Computed values

MoWSSe$_3$ (P2$_1$/m), P = 0.5 GPa; vdW-DF2; calculated smallest direct gap: 1.216 eV
ZnPb$_3$SeTe$_3$ (P3m1); TASK; onset of strong absorption (10 per μm): 2.604 eV; reflectance at 589 nm: 24.81 %; refractive index at 589 nm: 2.982; extinction coefficient at 589 nm: 0.080; refractive index at 193 nm: 1.274; extinction coefficient at 193 nm: 1.976
K$_3$CsS$_2$ (P$\bar{4}$m2); MACE-MPA-0 (machine-learned potential); volume: 38.0 Å³/atom
Pt$_9$GdMg$_2$ (R$\bar{3}$m), fixed Mg$_2$GdNi$_9$ cell; PBEsol; calculated band gap: 0.00 eV
GeSiC2 (R3m); vdW-DF (remark: doubtful: it includes the strain energy of another functional's geometry); energy of formation: 0.65 eV/atom
Mn$_3$B$_4$ (Immm), (100) in-plane biaxial strain of -2.4%, no out-of-plane cell relaxation; r²SCAN; net moment: 0.89 μB/atom
HgInLaTe$_3$ (Cmcm); r²SCAN; energy of formation: -0.89 eV/atom
ScInSe3 (R3m), on the lattice of YInSe3; PET-OMAD-S+D3(BJ) (machine-learned potential); shear modulus (Hill average): 14.76 GPa; Young's modulus (Hill average): 36.17 GPa; elastic constant C11: 64.64 GPa; elastic constant C12: 20.83 GPa; elastic constant C13: 8.58 GPa; elastic constant C33: 22.69 GPa
α-CdP$_2$; HSE06; calculated smallest direct gap: 2.461 eV; hole mass (harmonic mean over directions): 0.554 m_e; vs experiment: CdP2 (P43212): band gap 2.02 eV (single crystal, 293 K)
PdSrGe$_3$ (I4mm); BEEF-vdW; density of states within about 0.2 eV of the Fermi level: 0.399 states/eV per atom
Ni$_{13}$Pd$_2$ (P$\bar{1}$); PET-OMat-S (machine-learned potential); bulk modulus: 198 GPa
Ni$_7$Co$_5$ (C2/m); PBEsol; energy of formation: -0.01 eV/atom
CuAl2-type CuIn$_2$; PBEsol; density of states within about 0.4 eV of the Fermi level: 0.364 states/eV per atom
KO$_2$Cl (Cmcm); PBEsol; elastic Debye temperature: 234.5 K
MoReSe$_4$ (Cmm2); SCAN+rVV10; density of states within about 0.2 eV of the Fermi level: 0.404 states/eV per atom
PbAuSeF (P4/nmm), fixed AgPbSeF cell; optB88-vdW; hole mass (harmonic mean over directions): 0.418 m_e
HgTeSe$_2$ (C2/m); rev-vdW-DF2; bulk modulus: 33 GPa
Zr$_4$HfN$_4$ (I4/m); PET-OMat-S (machine-learned potential); shear modulus (Hill average): 122.2 GPa; Young's modulus (Hill average): 305.9 GPa; elastic constant C11: 377.3 GPa; elastic constant C12: 123.1 GPa; elastic constant C13: 111.2 GPa; elastic constant C33: 400.3 GPa
MoWC (Pca2$_1$); r2SCAN+rVV10; calculated band gap: 0.00 eV
InHg$_2$AgS$_4$ (Pmn2$_1$); r²SCAN; energy of formation: -0.41 eV/atom
C$_{13}$H$_{10}$N$_4$O$_5$ (C2); r2SCAN+D3(BJ) (remark: doubtful); hole mass (harmonic mean over directions): 3.640 m_e
PbZnTe$_2$ (P4/mmm); PET-OMAD-S (machine-learned potential); lowest optical phonon at the zone centre (negative if imaginary): -72.63 cm⁻¹
C4H5IN2O (P-1), -4.5% biaxial strain in the (010) plane, other dimensions held; r2SCAN+D3(BJ); hole mass (harmonic mean over directions): 2.629 m_e; energy relative to the unstrained cell: 5.852 meV/atom; mean in-plane stress, positive in tension: -2.067 GPa
BeCd3TeSe3 (R3m); LDA; mean electron mass: 0.10 m_e
GaMnCo$_2$ (P4/mmm), initial structure: P4/mmm, variant 1; SCAN; density of states within about 0.2 eV of the Fermi level: 0.735 states/eV per atom; mean Fermi velocity: 2.972 10⁵ m/s; spin polarisation near the Fermi level: 21.84 %; largest spin moment on one atom: 3.114 μB; vs experiment: GaMnCo2 (L21, Fm-3m): ordered moment 3 μB (for Mn)
Al$_8$Ga$_4$PtAgLa$_2$ (I4/mmm); r²SCAN; density of states within about 0.4 eV of the Fermi level: 0.227 states/eV per atom
NbSc$_2$B$_6$ (P6/mmm), +5.4% shear, axes [11$\bar{2}$0] and [1$\bar{1}$00]; HSE06; calculated band gap: 0.00 eV
PtReS$_2$Se$_2$ (Pm); OFR2 (remark: doubtful: it includes the strain energy of another functional's geometry); energy of formation: -0.25 eV/atom
Pt$_4$Pd$_2$Ge$_3$ (Amm2); PBEsol; volume: 15.1 Å³/atom
Zr3Pt2NiSi3 (P3m1); PBEsol (remark: without LO-TO splitting); top optical phonon: 307 cm-1
TaHfVSe$_6$ (R3); v2-sregTM; density of states within about 0.2 eV of the Fermi level: 0.412 states/eV per atom; spin polarisation near the Fermi level: 69.51 %; largest spin moment on one atom: 1.664 μB
TaAu$_2$Se (R$\bar{3}$m); rVV10; density of states within about 0.2 eV of the Fermi level: 0.612 states/eV per atom; mean Fermi velocity: 3.906 10⁵ m/s